Simulation summary

- Ca2 Mg1 O6 W1 [P2₁/c]: DFT (r2SCAN) mean atomic volume 12 Å^3/atom; vs measured: volume = 11.60 Å³/atom (293 K, diffraction)
- Cu1 Hf4 Si4 [C2/m], (112) facet: DFT (r2SCAN) E_surf 1.9 J m-2
- In1 O6 V2 [Cm]: hybrid DFT (HSE06) calculated energy gap 2.0 eV
- Al1 Gd1 Ge2 Zn1 [P3m1]: DFT (r2SCAN) calculated energy gap 0.0 eV
- Al1 Dy1 Pt1 [Pnma]: DFT (r2SCAN) (remark: 4f moments left out) net spin moment 0.0 μB/atom
- K1 Li1 Se1 [P4/nmm]: r2SCAN+rVV10 mean atomic volume 24 Å^3/atom; vs measured: volume = 24.62 Å³/atom (diffraction)
- Fe1 Li1 Mn1 O4 [Imma], (121) facet: r2SCAN+U E_surf 1.3 J m-2
- C1 Ga2 Ti6 [P3̄m1]: DFT (r2SCAN) maximum atomic magnetic moment μ_max 0.28 μB, magnetic polarization J 0.00 T, abs((N_↑ − N_↓)/(N_↑ + N_↓)) at EF 0.00 %, FM stabilisation energy against the most favourable competing order -5 meV per magnetic atom
- Mn3O4 [I41/amd]: hybrid DFT (HSE06) mean atomic volume 11 Å^3/atom; vs measured: volume = 11.25 Å³/atom (295 K, diffraction)
- BaLaMgRuO6 [I-4]: DFT (r2SCAN) mean atomic volume 13 Å^3/atom
- B4 O7 Sr1 [Pmn2₁]: derived from the RPA on formation and cohesion (on r2SCAN's orbitals) formation energy per oxygen atom in the random phase approximation -4.93 eV
- N1 Si3 V5 [P6₃/mcm]: DFT (r2SCAN) mean atomic volume 12 Å^3/atom